Compound  Symmetry  Case  Functional  Remark  Calculated E_gap [eV]  lab value
RuO2  P42/mnm  -1.2% biaxial strain in the (001) plane  PBE  -  0.00  unstrained RuO2 (P42/mnm): band gap = 0 eV (a metal, no gap)
Ba2MgBr6  No. 164  -  rSCAN  -  3.30  -
ordered LiTa0.5Nb0.5O3  No. 83  -  PBEsol  -  2.04  -
cubic strontium titanium oxide  -  +1.6% (110) biaxial strain  PBE0  -  3.95  unstrained SrTiO3 (cubic perovskite, Pm-3m): band gap = 3.2 eV
Au2Cu2In  No. 156  -  PBE  -  0.00  -
ReNbS2Te2  -  isolated sheet, ε_biax = +3.6% in plane  PBEsol  -  0.25  -
Na2ZnGe  Cmcm  +2.4% shear strain between [010] and [100]  r²SCAN  -  0.00  -
YLu2AlN4  R3m  on the lattice of YSc2AlN4  PBE  -  0.00  -
ordered AlP0.75As0.25  No. 8  -  HSE06@PBE  -  2.16  -
BaSr2Ti3O9  No. 164  +0.75% (0001) biaxial strain  HSE06  -  3.18  -
chalcopyrite copper gallium selenide  No. 122  +1.2% (001) biaxial strain  PBE+D3  doubtful: the gap is so narrow that the bands may be crossed or inverted  0.14  unstrained CuGaSe2 (chalcopyrite, I-42d): band gap = 1.65 eV (298 K)
ordered ZnS0.25Se0.25Te0.5  No. 6  pressurized to 0.5 GPa  GLLB-SC  -  0.90  -
Cd2ZnTe3  No. 119  -  HSE06@PBE  -  1.58  -
ordered Hf0.5Ti0.5O2  No. 115  fixed HfZrO4 cell  HSE06  -  3.50  Hf0.5Ti0.5O2 (orthorhombic, Pbcn): optical gap = 3.42 eV (film, annealed, indirect allowed transition, XPS Hf:Ti 0.38:0.62, optical absorption)
FeSi-type ruthenium monosilicide  No. 198  -  HSE06  doubtful: the step to a band edge, which was taken from another method's bands, may not hold here  0.59  band gap = 0.26 eV (electrical transport)
4H-germanium  -  +3% (10-10) biaxial strain  PBEsol  -  0.00  -